Computed values

## rhombohedral Mo3 O6 V1 [R32]
r²SCAN+U results
computed least direct gap: 1.03 eV

## monoclinic Ge1 N3 P1 [C2/c]
r²SCAN+rVV10 results
computed least direct gap: 1.48 eV

## monoclinic Bi1 Br1 Se4 Th3 [Pm]
HSEsol results
computed least direct gap: 0.16 eV
density: 9.25 g/cm³

## monoclinic Sr(OH)₂·H₂O [Pc]
HSE06 results
computed least direct gap: 6.63 eV

## monoclinic Be2 Mg1 Se3 [Cc]
HSE06 results
computed least direct gap: 4.40 eV

## alpha-UO₃ [P-3m1]
r²SCAN+U results
computed least direct gap: 2.26 eV
expt.: UO3 (P21): band gap 2.17 eV (experimental value quoted from Idriss)

## scheelite-type NaBiW₂O₈ [I-4]
HSE06 results
computed least direct gap: 4.82 eV
computed band gap with spin-orbit coupling: 3.71 eV
density: 7.53 g/cm³
energy above competing phases: 1 meV/atom
expt.: NaBiW2O8 (alloy, I41/a): band gap 3.6 eV (10 K, optical transmission), band gap 3.5 eV (300 K, optical transmission)

## rhombohedral Cl2 Cs1 I1 [R-3m]
r²SCAN+rVV10 results
computed least direct gap: 2.74 eV

## MgBeO2 [Cmc21]
HSE06 results
computed least direct gap: 6.78 eV
density: 3.20 g/cm³
energy above competing phases: 123 meV/atom

## NaN3 [P3121]
PBE0 results
computed least direct gap: 6.78 eV
density: 1.94 g/cm³
expt.: NaN3 (hexagonal, R-3m): density 1.853 g/cm³

## monoclinic Al2 Cl1 F1 O2 [P2₁/m]
HSE06 results
computed least direct gap: 7.39 eV

## rhombohedral Au1 C4 Rb3 [R-3m]
r2SCAN results
computed least direct gap: 3.22 eV

## I2O5 [Cc]
r²SCAN+D4 results
computed least direct gap: 2.95 eV

## tetragonal ordered GeSe₀.₅S₁.₅ [I-42d]
HSEsol results
computed least direct gap: 3.64 eV
density: 1.86 g/cm³
energy above competing phases: 15 meV/atom

## triclinic Co2 O12 U5 [P-1]
r²SCAN+U results
computed least direct gap: 0.43 eV

## NaCu3Te2 [R-3m]
HSE06 results
computed least direct gap: 1.03 eV
density: 6.15 g/cm³
energy above competing phases: 26 meV/atom